Calculated properties

Task: estimate the DFT (LDA) result for Mo3Ir3Ge2Si (P-6).
Answer: average volume per atom 14 Å3/atom

Task: estimate the GFN1-xTB (tight binding) result for a freestanding sheet of ZrS₂ (+1% biaxial strain in its plane) (remark: without LO-TO splitting).
Answer: ω_max(Γ) 275 1/cm

Task: estimate the PW91 result for Y2GaAl3N6 (P3m1) (remark: doubtful: it includes the strain energy of another functional's geometry).
Answer: E_f -1.0 eV atom⁻¹

Task: estimate the DFT-r2SCAN result for LaSi (Cmcm, no. 63).
Answer: average volume per atom 26 Å3/atom
As measured, LaSi (Pnma) has a volume of 25.16 Å³/atom (diffraction).

Q: What does DFT-PBE give for Sr₃HfTi₂O₉ (Cmmm, no. 65)?
A: The calculated minimum direct band gap is 2.536 eV.

Q: What does DFT (LDA) give for AgCu (P4/mmm, no. 123)?
A: The E_f is 0.1 eV atom⁻¹.

Task: estimate the DFT (LDA) result for GeF₂ (Pnma, no. 62) (-0.75% biaxial strain in the (001) plane).
Answer: CBM effective mass 1.00 m_e

Q: What does DFT-r2SCAN give for B3 MgS (+0.75% uniaxial strain along [111])?
A: The lattice parameter a is 5.669 Å, the calculated density is 2.055 g/cm³, the average nearest-neighbor distance ⟨dNN⟩ is 2.454 Å, the shortest Mg–neighbor distance in the first coordination shell is 2.454 Å, the longest Mg bond length in the first coordination shell is 2.459 Å and the mean lateral strain ε_lat is -0.203 %.
In experiments on unstrained MgS (cubic, Fm-3m), the density is 2.68 g/cm³ (298 K). In experiments on unstrained MgS (zincblende, F-43m), a = 5.62 Å.

Task: estimate the PET-OMat-S (machine-learned potential) result for HfTiVN₃ (C2/m, no. 12).
Answer: max. Γ phonon freq. (computed cell) 712.2 1/cm and energy relative to the Imm2 ordering -0.054 meV atom⁻¹

Task: estimate the DFT-PBEsol result for PtSi (Pm-3m, no. 221).
Answer: average volume per atom 14 Å3/atom
Experiment gives PtSi (Pnma) a volume of 14.95 Å³/atom (diffraction).

Task: estimate the DFT-HSE06 result for ordered Sn₀.₁Si₀.₄Ge₀.₅ (I-4m2, no. 119) (+3% biaxial strain in the (001) plane).
Answer: calculated minimum direct band gap 0.521 eV

Q: What does DFT-r2SCAN give for SnZnSi₂O₆ (C2/c, no. 15) (+0.75% biaxial strain in the (100) plane)?
A: The calculated minimum direct band gap is 3.666 eV.

Task: estimate the DFT-PBE result for Sn2PbSeTe2 (P3m1).
Answer: average volume per atom 32 Å3/atom

Task: estimate the SCAN result for ordered SrHf₀.₅Zr₀.₅O₃ (Fm-3m, no. 225).
Answer: CBM effective mass 0.50 m_e

Q: What does rev-vdW-DF2 give for Zn₃SSe₂ (P4/nmm, no. 129)?
A: The E_f is -0.6 eV atom⁻¹.

Q: What does DFT-PBEsol give for ordered Ta₃Ge₀.₅Si₀.₅ (Pm-3, no. 200) (+0.5% biaxial strain in the (110) plane)?
A: The calculated density is 14.86 g/cm³, the average nearest-neighbor distance ⟨dNN⟩ is 2.604 Å, the shortest Ge–neighbor distance in the first coordination shell is 2.843 Å, the longest Ge bond length in the first coordination shell is 2.862 Å and the strain perpendicular to the (110) plane is -0.504 %.

Q: What does DFT-PBEsol give for Sr2NbPbO6 (P4/mmm)?
A: The average volume per atom is 15 Å3/atom.

Q: What does SevenNet-0 (machine-learned potential) give for TaAs (I41md) (on the lattice of MoAs)?
A: The G_VRH is 53.13 GPa, the VRH Young's modulus is 147.4 GPa, the single-crystal elastic constant C11 is 316.9 GPa, the single-crystal elastic constant C12 is 219.2 GPa, the single-crystal elastic constant C13 is 179.1 GPa and the single-crystal elastic constant C33 is 231.2 GPa.

Q: What does revPBE+D3 give for ordered GaAs₀.₂₅P₀.₇₅ (P-43m, no. 215)?
A: The E_f is -0.4 eV atom⁻¹.

Task: estimate the DFT-r2SCAN result for B1 BaO (at 2 GPa).
Answer: average volume per atom 21 Å3/atom

Q: What does DFT-PBEsol give for NaFeAs (P4/nmm) (+2.4% biaxial strain in the (001) plane)?
A: The average volume per atom is 17 Å3/atom.

Task: estimate the DFT-PBEsol result for Cd₃Mg₃SeTe₅ (Cm, no. 8).
Answer: CBM effective mass 0.11 m_e

Q: What does MACE-MPA-0+D3(BJ) (machine-learned potential) give for ordered Hg₀.₅Zn₀.₅S (P3m1, no. 156)?
A: The E_f is -0.5 eV atom⁻¹.

Task: estimate the DFT (LDA) result for TiVSiGe (Pmm2, no. 25) (+1.2% biaxial strain in the (001) plane).
Answer: near-Fermi-level density of states (DOS, window half-width ≈ 0.2 eV) 0.650 states/eV per atom